DFT results

Task: estimate the TPSS result for Fe2P2O7 (C2/m) (+1% uniaxial strain along [010]).
Answer: net magnetic moment 0.73 μB/atom

Task: estimate the HSE06 result for La3Ru2Ge3 (lanthanum ruthenium germanide) (C2/m) (-1% biaxial strain in the (010) plane).
Answer: calculated band gap 0.00 eV

Task: estimate the WC result for Sc3BiO (scandium bismuth oxide) (Pm-3m).
Answer: density of states within about 0.2 eV of the Fermi level 1.162 states/eV per atom

Q: What does r2SCAN give for O'3-NaNiO2 (C2/m) (-1.5% biaxial strain in the (001) plane)?
A: The lattice constant a is 5.245 Å, the lattice constant b is 2.786 Å, the lattice constant c is 5.567 Å, the density is 4.944 g/cm³, the mean distance to the nearest neighbour is 1.991 Å and the shortest distance from Na to its first shell of neighbours is 2.294 Å.
Measurements on NaNiO2 (C2/m) find a = 5.321, b = 2.844, c = 5.582 Å (powder diffraction, on the paper's own axes). Measurements on unstrained NaNiO2 (monoclinic low-temperature form, C2/m) find a density of 4.72 g/cm³.

Task: estimate the HSE06 result for Ta4Ru2NiAl9 intermetallic (P4mm).
Answer: elastic constant C33 228.9 GPa, elastic constant C44 93.82 GPa, Poisson's ratio (Hill average) 0.302, longitudinal speed of sound in a polycrystal 5.632 km/s, transverse speed of sound in a polycrystal 3.001 km/s and elastic Debye temperature 403.8 K

Q: What does rVV10 give for BiOF (R-3m) (+1.5% shear strain between [1-100] and [0001]) (remark: doubtful)?
A: The mean electron effective mass is 0.51 m_e.

Task: estimate the HSE06 result for BaPb2Te3 (barium lead telluride) (P-3m1) (-0.5% biaxial strain in the (0001) plane).
Answer: lattice constant a 4.705 Å, lattice constant c 11.66 Å, density 6.942 g/cm³, mean distance to the nearest neighbour 3.313 Å, shortest distance from Pb to its first shell of neighbours 3.284 Å and longest distance from Pb to its first shell of neighbours 3.285 Å

Task: estimate the HSE06 result for BiCrI6 (bismuth chromium iodide) (C2).
Answer: net magnetic moment 0.38 μB/atom

Q: What does PBEsol give for BaMg2Cu3 (P4/mmm)?
A: The bulk modulus is 51 GPa.

Task: estimate the r2SCAN+rVV10 result for CdSnMg2O4 (cadmium tin magnesium oxide) (Pmm2).
Answer: onset of strong absorption (10 per μm) 1.637 eV, reflectance at 589 nm 20.34 %, refractive index at 589 nm 2.417, extinction coefficient at 589 nm 0.678, refractive index at 193 nm 1.770 and extinction coefficient at 193 nm 1.019

Q: What does r2SCAN+rVV10 give for Al3B5N5As3 (P3m1) (on the lattice of Al3B5N5P3)?
A: The density of states within about 0.4 eV of the Fermi level is 0.296 states/eV per atom.

Task: estimate the PET-OMat-S (machine-learned potential) result for RhCo4 intermetallic (I4/m) (remark: without LO-TO splitting).
Answer: highest zone-center phonon frequency 226 cm-1

Task: estimate the LDA result for Sr2HfTiO6 (strontium hafnium titanium oxide) (P4/mmm).
Answer: volume 12.5 Å³/atom

Task: estimate the MACE-MPA-0 (machine-learned potential) result for MnCr2PbSe6 (manganese chromium lead selenide) (R3) (remark: without LO-TO splitting).
Answer: highest zone-center phonon frequency 199 cm-1

Task: estimate the r2SCAN result for Bi2Ge3O9 (P6_3/m).
Answer: lattice constant a 6.993 Å, lattice constant c 9.913 Å, density 6.169 g/cm³, mean distance to the nearest neighbour 1.802 Å, shortest distance from Ge to its first shell of neighbours 1.738 Å and longest distance from Ge to its first shell of neighbours 1.780 Å
Measurements on it find a = 7.006, c = 9.786 Å (diffraction).

Q: What does PBEsol give for ScP (scandium phosphide) (P-6m2) (-3% uniaxial strain along [11-20])?
A: The density of states within about 0.2 eV of the Fermi level is 0.143 states/eV per atom, the energy relative to the unstrained cell is 7.133 meV/atom and the uniaxial stress, positive in tension is -3.998 GPa.